First-principles data

AlSr₂H₄I₃ (P2₁) by PBEsol ΔSCF, scaled to measurement → estimated energy of the first Ce³⁺ 4f–5d absorption band 2.95 eV
Ca₃Si₂P₂N₈ (P-4) by PBEsol ΔSCF, scaled to measurement → estimated energy of the first Ce³⁺ 4f–5d absorption band 2.74 eV
SrAlSiN3 (Cc) by PBEsol ΔSCF, scaled to measurement → estimated energy of the first Ce³⁺ 4f–5d absorption band 2.94 eV
CaYSi4N7 (P63) by PBEsol ΔSCF, scaled to measurement → estimated energy of the first Ce³⁺ 4f–5d absorption band 2.41 eV